DFT results

Within DFT (PBE), HfTiS4 in Pmmn (at 5 GPa) is found to have a unit cell dimension a of 4.220 Å, a unit cell dimension b of 4.271 Å, a c-axis lattice parameter of 12.30 Å, a D_calc of 5.314 g/cc, a nearest-neighbor distance averaged over all atoms of 2.454 Å and a ⟨d⟩ from the S site to its 2 NNs of 2.455 Å.
ordered BaTi0.5Zr0.5O3 in No. 123 (at 12 GPa) was studied in rigid-ion Morse (force field), where its average volume per atom equals 13 Å³/atom.
Within DFT (PBEsol), Au1 Cd3 in No. 221 ((001) biaxial strain, ε = +0.8%) is found to have a near-Fermi-level density of states (DOS, window half-width ≈ 0.2 eV) of 0.291 states/eV per atom, a ΔE vs. the undeformed cell of 0.153 meV per atom and an avg. in-plane stress (+ = tension) of 0.227 GPa.
Within PBE0@PBE, Be2 C1 Ca1 S1 in No. 156 is found to have a calculated minimum vertical band gap of 3.863 eV.
O8 Se1 Si3 in No. 5 was studied in DFT (PBEsol), where its calculated minimum vertical band gap equals 3.953 eV.
Within DFT (PBEsol), Co2 Fe3 Ni7 in No. 25 ((001) biaxial strain, ε = +2.4%) is found to have a calculated E_gap of 0.0 eV.
Hf1 Mn6 Sn6 in No. 191 was studied in DFT (PBEsol), where its average volume per atom equals 17 Å³/atom.
Within DFT (LDA), Be1 Mg1 O2 in No. 156 (remark: doubtful) is found to have a harmonic average of the effective mass of holes over crystal directions of 1.317 mₑ.
Within DFT (LDA), Al1 Bi3 In2 in No. 156 (remark: doubtful: it includes the strain energy of another functional's geometry) is found to have a formation energy from the elements of 0.1 eV per atom.
Bi2 Cl2 O1 Se1 in No. 115 was studied in SevenNet-l3i5 (machine-learned potential), where its wavenumber of the lowest-lying optical phonon at the Brillouin zone centre (negative if imaginary) equals -109.4 1/cm.
Within DFT (PBE), L12 MgAg3 in No. 221 is found to have a unit cell dimension a of 4.161 Å, a D_calc of 8.018 g/cc and a nearest-neighbor distance averaged over all atoms of 2.942 Å. Measurements on it find a = 4.109 Å (diffraction).
Within DFT (PBE), ordered Cd0.5Zn0.5HF in No. 65 (remark: doubtful) is found to have a harmonic average of the effective mass of holes over crystal directions of 0.619 mₑ.
Eu1 Na1 Zn2 in No. 123 (at 2 GPa) was studied in WC, where its calculated E_gap equals 0.0 eV.
PbZnSeTe in P3m1 was studied in DFT (PBEsol) (remark: doubtful: it includes the strain energy of another functional's geometry), where its formation energy from the elements equals -0.3 eV per atom.
Within DFT (PBE), Pd1 Pt1 V6 in No. 123 is found to have a unit cell dimension a of 4.159 Å, a c-axis lattice parameter of 6.434 Å, a D_calc of 9.061 g/cc and a nearest-neighbor distance averaged over all atoms of 2.628 Å.
Co1 Fe1 Pt2 in No. 123 (lattice fixed to that of CoNi2Fe) was studied in DFT (LDA), where its electronic DOS g(EF) equals 1.260 states/eV per atom, its average band velocity magnitude at EF equals 3.190 10⁵ m/s, its spin polarisation of the electronic states near the Fermi level equals 0.22 % and its highest spin magnetic moment among all atomic sites equals 2.200 μB.